DFT results

crystal & space group & case & method & remark & volume [Å³ per atom] & experiment \\
\hline
tetragonal ZnHg3Se4 & I-42m & - & HISS & - & 27 & - \\
trigonal Si3C & P-3m1 & +1% axial strain in the [11-20] direction & HSE06 & - & 15 & - \\
tetragonal Ti2BiLiO6 & P4mm & - & LDA & doubtful: it relaxed to a cell whose proportions differ from the given one's by over 8% & 12 & - \\
CsYS2 & R3m & - & rSCAN & - & 29 & - \\
hexagonal Al3NiPtCuZr3 & P-6 & - & PBEsol & - & 16 & - \\
orthorhombic CaGeSi & Imma & - & PET-OMAD-S (machine-learned potential) & - & 19 & - \\
NiAl4Si & P4/mmm & - & PET-OMat-S (machine-learned potential) & - & 17 & - \\
tetragonal InRhIrTa & I-4m2 & - & PBEsol & - & 16 & - \\
cubic GaNi4Zr & F-43m & - & r2SCAN & - & 13 & - \\
Nb & Im-3m & +2% biaxial strain in the (001) plane & vdW-DF-cx & - & 18 & unstrained Nb (Im-3m): volume 18.07 Å³/atom (diffraction) \\
Sn2Sb2Te5 & P-3m1 & - & LDA & - & 31 & - \\
monoclinic GaAgS2 & C2/m & - & PBEsol & doubtful: it relaxed to a cell whose proportions differ from the given one's by over 8% & 20 & GaAgS2 (I-42d): volume 21.30 Å³/atom (diffraction) \\
tetragonal HfYAs & P4/nmm & - & SCAN & - & 22 & - \\
LiNbO3-type TiMgO3 & R3c & - & HSE06 & - & 10 & TiMgO3 (R-3): volume 10.25 Å³/atom (diffraction) \\
orthorhombic Pt8VNb & Cmmm & - & PBEsol & - & 15 & - \\
tetragonal GaB4P4Sb & I-4 & - & r2SCAN & - & 14 & - \\
Au2Mg3 & R-3m & - & PBEsol & - & 19 & - \\
tetragonal Ir2LaB2N & I4/mmm & -0.8% axial strain in the [001] direction & LDA & - & 12 & - \\
monoclinic PdGeS4 & P2/m & pressure: 4 GPa & r2SCAN+rVV10 & - & 18 & - \\
A15 PtTi3 & - & - & SevenNet-0 (machine-learned potential) & - & 16 & volume 15.91 Å³/atom (diffraction) \\
orthorhombic MgTe & Cmc21 & - & HSE06 & - & 34 & MgTe (P63mc): volume 33.00 Å³/atom (diffraction) \\
hcp Ti & - & - & r2SCAN & - & 17 & volume 17.66 Å³/atom (diffraction) \\
orthorhombic AlBP2 & Pmn21 & - & r2SCAN+D3(BJ)+SOC & - & 16 & - \\
tetragonal Al3AsSb2 & I-4m2 & +1.5% axial strain in the [001] direction & r2SCAN+rVV10 & - & 27 & - \\
cubic SnFeRuZr & F-43m & +1.6% axial strain in the [110] direction & rMS-RPBEl & - & 16 & - \\
trigonal Ac2O3 & P-3m1 & pressure: 12 GPa & PBEsol+SOC & - & 16 & Ac2O3 (P-3m1) at ambient pressure: volume 18.16 Å³/atom (diffraction) \\
6H-SiC & P63mc & - & r2SCAN+D4 & - & 10 & volume 10.36 Å³/atom (6-layer polytype, diffraction) \\
orthorhombic Al4CS2O2 & Cmc21 & - & PBEsol & - & 16 & - \\
LiI & P-3m1 & +1% uniaxial strain along [1-100] & LDA & - & 30 & unstrained LiI (Fm-3m): volume 27.00 Å³/atom (diffraction) \\
orthorhombic Al2S3 & Imm2 & - & PET-OMAD-S (machine-learned potential) & - & 21 & - \\
monoclinic Al4Co4SiGe & C2/m & - & r2SCAN & - & 13 & - \\
tetragonal CrTi5 & P4/mmm & - & r2SCAN & - & 16 & - \\